| Formula | Symmetry | Case | Functional | Result | experiment |
|---|---|---|---|---|---|
| tetragonal Zr3Si4Te4 | #99 | - | the learned potential PET-MAD, at its own relaxed structure and not DFT's | MLIP-relaxed volume 24.99 Å³ per atom; MLFF-predicted E_form after MLFF relaxation -0.557 eV atom⁻¹; energy relative to competing phases from a machine-learning potential at its own optimized geometries 231 meV atom⁻¹ | - |
| monoclinic Mo3As4 (molybdenum arsenide) | #12 | - | r²SCAN | maximum atomic magnetic moment μ_max 0.81 Bohr magnetons; spontaneous magnetization 0.00 T; spin polarization ratio at the Fermi energy (absolute value) 0.0 %; energy of the lowest non-ferromagnetic order relative to the ferromagnetic state -26 meV per magnetic atom | - |
| SiO2: α-quartz with 1 B, 2 O and 1 H added, structure 5ce4b1 | - | - | Our DFT code (PBEsol) | energy relative to the starting structure -0.17 eV | - |
| cubic K2SiF6 | #225 | - | r²SCAN | average volume per atom 14.4 Å³ per atom | volume = 14.99 Å³/atom (diffraction) |
| ZnSc2O4 spinel | - | - | HSE06 | computed band-gap energy 4.88 eV | - |
| orthorhombic Tl2PdCl3F | #38 | - | r²SCAN+rVV10 | effective hole mass m_h* along the direction of largest mass 0.66 m0; separation ΔE between the top valence band and the next lower band at the hole band edge 0.64 eV; smallest vertical gap to the next band up among states near the conduction band edge 2.35 eV; minimum splitting between the top two valence bands near the VBM 0.55 eV | - |
| orthorhombic BeCN2 | #26 | - | r²SCAN+rVV10 | net magnetic moment μ 0.00 μ_B/atom | - |
| rhombohedral CaTi(BO3)2 | #148 | - | r²SCAN | ε_elec from r2SCAN 3.80 | - |
| monoclinic HfZrO2(TeO3)2 (100) | #4 | - | HSE06, with the vacuum from r²SCAN+rVV10 | E_vac − E_VBM (HSE06) 6.45 eV; HSE06 electron affinity of the most stable surface 1.47 eV | - |
| tetragonal CsLi2F3 (cesium lithium fluoride) | #123 | - | r²SCAN | self-trapping energy E_ST of a hole 1.52 eV; energy of the self-trapped hole level above the valence band maximum 4.58 eV | - |
| GaI | Cmcm | - | HSE06+D3 | net magnetic moment μ 0.00 μ_B/atom | - |
| rhombohedral Cs3Bi2Cl9 (cesium bismuth chloride) | #160 | - | HSE06 | computed band-gap energy 4.06 eV | Cs3Bi2Cl9 (Pnma): optical gap = 3.28 eV (the energy of the exciton peak, at room temperature, by spectroscopic ellipsometry, on a single crystal) |
| cubic RhZn intermetallic | #221 | (110) surface | r²SCAN | vacuum work function 4.84 eV | - |
| α-CaH2 (100) | - | - | r²SCAN+rVV10 | IP 5.71 eV | - |
| hexagonal PtAgH (platinum silver hydride) | #186 | - | r²SCAN | computed band-gap energy 0.00 eV | - |
| Cs2KInF6:Cr³⁺ at 2 GPa | - | - | VASP and PySCF (embedded CASSCF) | ²E level 2.445 eV; energy difference between the ⁴T_2 absorption and emission maxima 0.328 eV; optical emission energy 1.417 eV | - |
| cubic Lu3CSb | #221 | - | r²SCAN | formation enthalpy -0.73 eV atom⁻¹ | - |
| CrB-type LaGa | - | - | r²SCAN+rVV10 | average volume per atom 27.6 Å³ per atom | - |
| orthorhombic Fe8Hg2Al3B8 (iron mercury aluminum boride) | #71 | - | r²SCAN | formation enthalpy -0.18 eV atom⁻¹ | - |
| Ac2ZnTiO6 | Fm-3m | - | r²SCAN | average volume per atom 12.7 Å³ per atom | - |
| monoclinic ThTeCl2 | #11 | - | r²SCAN+D4 | net magnetic moment μ 0.00 μ_B/atom | - |
| cubic Bi2Si3O6(BO3)2 | #199 | - | r²SCAN | ρ 4.46 g/cc; cohesive energy per atom 5.84 eV atom⁻¹ | - |
| cubic Ni3Be intermetallic | #221 | - | GGA-PBE | ρ 7.59 g/cc; E_hull (compound itself excluded from the hull) 72 meV atom⁻¹; cohesive energy per atom 4.66 eV atom⁻¹; total density of states (TDOS) at E_F 0.80 per eV per atom | - |
| tetragonal K2Na5O2Cl3 | #139 | - | r²SCAN | net magnetic moment μ 0.00 μ_B/atom | - |
| monoclinic BaBeSe2 (barium beryllium selenide) | #15 | - | r²SCAN+rVV10 | net magnetic moment μ 0.00 μ_B/atom | - |
| orthorhombic LaB2N3 (001) | #20 | - | r²SCAN+rVV10 | surface energy 1.52 J/m2 | - |
| tetragonal TiPt3 intermetallic | #139 | - | GGA-PBE | ρ 17.07 g/cc; E_hull (compound itself excluded from the hull) 13 meV atom⁻¹; cohesive energy per atom 6.32 eV atom⁻¹; total density of states (TDOS) at E_F 0.46 per eV per atom | - |
| rhombohedral ZrNCl | #166 | - | HSE06 | computed band-gap energy 2.74 eV | band gap = 3.0 eV |
| orthorhombic Ho3Ir3Ga8 intermetallic | #71 | - | r²SCAN | average volume per atom 17.7 Å³ per atom | - |
| GaP, doped with 10^20 cm⁻³ Mg, grown at 1000 °C with anion share 0.3 and 10^−1 bar of hydrogen, annealed at 550 °C | - | - | VASP (PBEsol) | log10 of the hole concentration in cm⁻³ 19.87; decimal logarithm of the compensation charge density in cm⁻³ 18.95; μ − μ_sat 0.379 eV | - |
| orthorhombic ReRh2Pt intermetallic | #51 | (001) surface | RPBE | RPBE-calculated nitrogen adsorption energy ΔE_N* 0.79 eV; RPBE-calculated oxygen adsorption energy ΔE_O* 1.42 eV; ΔE_N* − ΔE_O* (RPBE) -0.62 eV | - |
| tetragonal PrMgGe (praseodymium magnesium germanide) | #129 | (112) surface | r²SCAN | surface energy 0.95 J/m2 | - |